We ran r²SCAN+rVV10 with HSE06 band edges on H_i in monoclinic Cd3SeTe2 (#9) (growth conditions most conducive to defect formation) and found that its formation energy with Fermi level in mid gap is 1.67 eV.
Measurements on ZrN (Fm-3m) find a work function of 3.9 eV. When rock-salt zirconium(III) nitride(110) (outermost layer ZrN, subsurface ZrN) is calculated with DFT-r2SCAN, the work function is 2.78 eV.
Measurements on Cu5V2O10 (P21/c) find a volume of 11.50 Å³/atom (diffraction). We ran DFT-r2SCAN on Cu5V2O10 (P21/c) and found that its volume is 11.7 Å³ per atom.
When the (100) surface of Si (Fd-3m) is measured, the electron affinity is 3.83 eV ((100) face, angle-resolved UPS). We ran DFT-HSE06 on diamond cubic elemental silicon(100) (outermost layer Si, subsurface Si, from the bulk band edges) and found that its electron affinity is 4.23 eV.
We ran DFT-HSE06 on C_O in α-pentalithium aluminate (8c site (0.01, 0.51, 0.75)) (remark: further charges may be stable) and found that its transition level above valence band (+4/+2) is 1.91 eV, its transition level below conduction band (+4/+2) is 4.72 eV, its transition level above valence band (+2/0) is 2.16 eV, its transition level below conduction band (+2/0) is 4.47 eV, its transition level above valence band (0/-1) is 4.36 eV and its transition level below conduction band (0/-1) is 2.27 eV.
When Tb_Ba in tetragonal Ba2O8Si2Ti (#100) is calculated with r²SCAN with HSE06 band edges (remark: further charges may be stable), the unpaired electrons outside 4f shells (charge +1) is 0.00 and the unpaired electrons outside 4f shells (charge 0) is 1.
We ran DFT-r2SCAN on a (10-11)-oriented surface of rhombohedral Y3IrO6 (yttrium iridium oxide) (#148) (outermost layer half a layer of Ir, subsurface O and O, from the bulk band edges) and found that its ionization potential is 5.01 eV.
We ran DFT-r2SCAN on rutile-type zinc(II) fluoride(101) (outermost layer F, subsurface Zn) and found that its surface energy is 0.69 J/m².